Formula & Symmetry & Case & Functional & Remark & Result & observed \\
\hline
NiAs-type lanthanum monoiodide & - & - & HSE06 & - & theoretical band gap Eg 0.0 eV & - \\
Ru2AlSi & P4/mmm & superlattice with 1/1 periodicity & optB86b-vdW & - & bulk modulus B 239 GPa & - \\
rock salt strontium sulfide & Fm-3m & +2.4% [111] uniaxial strain & PBEsol & - & total energy per atom referenced to zero strain 3.167 meV/atom; uniaxial tensile stress (negative in compression) 1.675 GPa & - \\
alane & R-3c & under 4.5 GPa & PBEsol & - & ΔV/V0 -9.259 % & - \\
TiWRuC & P-6m2 & - & WC & doubtful: it includes the strain energy of another functional's geometry & ΔHf -0.4 eV atom⁻¹ & - \\
RuMo & R-3m & keeping the RuNi lattice & PBEsol & - & theoretical band gap Eg 0.0 eV & unstrained Mo0.5Ru0.5 (alloy): band gap 0 eV (a metal, no gap) \\
InAlPAs & P3m1 & biaxial ε∥ = +2.4%, (0001) plane & PET-MAD-S 1.6 (machine-learned potential) & - & total energy per atom referenced to zero strain 12.79 meV/atom; avg. in-plane stress (+ = tension) 3.410 GPa & - \\
Zr2NbB6 & R-3m & - & PET-OMAD-S (machine-learned potential) & - & mean atomic volume 10 A^3/atom & - \\
TiHfCN & P4/mmm & - & SevenNet-0 (machine-learned potential) & without LO-TO splitting & top zone-centre optical mode 602 1/cm & - \\
LaAu & Cmcm & - & PET-OMat-S (machine-learned potential) & - & mean atomic volume 28 A^3/atom & - \\
InGaN2 & P-4m2 & - & PW91 & - & theoretical band gap Eg 0.2 eV & In0.5Ga0.5N (alloy, wurtzite, P63mc): band gap 1.75 eV (film, 295 K, optical absorption) \\
CdHgSe2 & P3m1 & - & Stillinger-Weber (force field) & - & mean atomic volume 28 A^3/atom & - \\
zinc-blende BP & F-43m & at 10 GPa & PBEsol & - & Poisson's ratio (Voigt–Reuss–Hill average) 0.168; polycrystalline longitudinal sound velocity 11.78 km s⁻¹; transverse acoustic velocity vT in polycrystalline form 7.440 km s⁻¹; θD from the mean sound velocity 1098 K & BP (F-43m) at ambient pressure: Poisson's ratio 0.19, Debye temperature 982 K \\
CdZnS2 & P3m1 & - & WC & - & theoretical direct band gap 1.286 eV & - \\
K2Li2TeS & Imma & - & r2SCAN+D3(BJ) & doubtful: it includes the strain energy of another functional's geometry & mixing enthalpy with respect to P4/nmm KLiTe and P4/nmm KLiS 33.39 meV/atom & - \\
ZrSiC2 & R3m & +0.75% [0001] uniaxial strain & mBJ & - & orientationally averaged effective hole mass (harmonic average) 0.759 m_0 & - \\
cubic BAs & F-43m & - & PBEsol & - & mean atomic volume 14 A^3/atom & volume 13.63 Å³/atom (diffraction) \\
NaNCO & R3m & biaxial ε∥ = +2%, (11-20) plane & r²SCAN & - & unit-cell edge length a 3.599 angstrom; length of lattice vector c 15.37 angstrom; crystallographic density Dx 1.914 g/cm^3; nearest-neighbor distance averaged over all atoms 1.510 angstrom; shortest bond length from Na to its first coordination sphere 2.439 angstrom; longest center-to-vertex distance in the Na coordination polyhedron 2.521 angstrom & unstrained NaNCO (F5_1 type, R3m): density 1.937 g/cm³; unstrained NaNCO (R3m): a = 3.576, c = 15.1 Å \\
zinc silicon nitride & R3m & - & LDA & - & electron band mass 0.24 m_0 & - \\
MoSi2-type Ti2Pd & I4/mmm & biaxial ε∥ = +0.75%, (001) plane & PBEsol & - & relative change in the (001) interplanar spacing -0.928 % & - \\
HfZrC2 & I41/amd & - & WC & - & near-Fermi-level density of states (DOS, window half-width ≈ 0.2 eV) 0.143 states/eV per atom & - \\
Heusler LiNi2Sn & - & keeping the MgNi2Sn lattice & r²SCAN & - & nearest-neighbor distance averaged over all atoms 2.646 angstrom; mean distance between the lithium site and the 8 closest atoms 2.646 angstrom & - \\
MgZn2SSe2 & I-4m2 & - & PBE & - & bulk modulus B 56 GPa & - \\
NbSiC2 & P-4m2 & - & MACE-MPA-0 (machine-learned potential) & - & lowest ω_opt(Γ) (< 0 if imaginary) 167.7 1/cm & - \\